Simulation summary

- Li2CaMgAs2 [F-43m]: HSE volume per atom 22.1 Å^3/atom
- Zn4SiN4 [Pc]: r²SCAN volume per atom 11.5 Å^3/atom
- Ru2SiO6 [P21]: r²SCAN volume per atom 11.0 Å^3/atom
- Li2O2 [C2/m]: r²SCAN volume per atom 8.8 Å^3/atom [measured: Li2O2 (P63/mmc): volume 8.47 Å³/atom (diffraction)]
- Cu3VS3 [P-1]: r2SCAN+rVV10 volume per atom 15.8 Å^3/atom
- CrZr2AsSe4 [C2/m]: r2SCAN+rVV10 volume per atom 22.9 Å^3/atom
- BaTi4Cu2 [P4/mmm]: r²SCAN volume per atom 22.1 Å^3/atom
- NiAu2As2 [P21/c]: r2SCAN+rVV10 volume per atom 16.9 Å^3/atom
- Y3RuSb4 [R-3m]: r2SCAN+rVV10 volume per atom 26.3 Å^3/atom
- GaRuO4 [P-421m]: r²SCAN volume per atom 10.3 Å^3/atom
- CaPd5C3 [P-1]: r²SCAN volume per atom 13.9 Å^3/atom
- Li2NiSi2 [P-3m1]: GGA-PBEsol volume per atom 14.1 Å^3/atom
- PdGeSb2S6 [P-1]: r2SCAN+rVV10 volume per atom 24.6 Å^3/atom
- LiHfPtAl [P63mc]: r²SCAN volume per atom 16.6 Å^3/atom
- B2TeS2 [Cmcm]: r2SCAN+rVV10 volume per atom 25.1 Å^3/atom
- InAlSn3N4 [P3m1]: r2SCAN+rVV10 volume per atom 19.6 Å^3/atom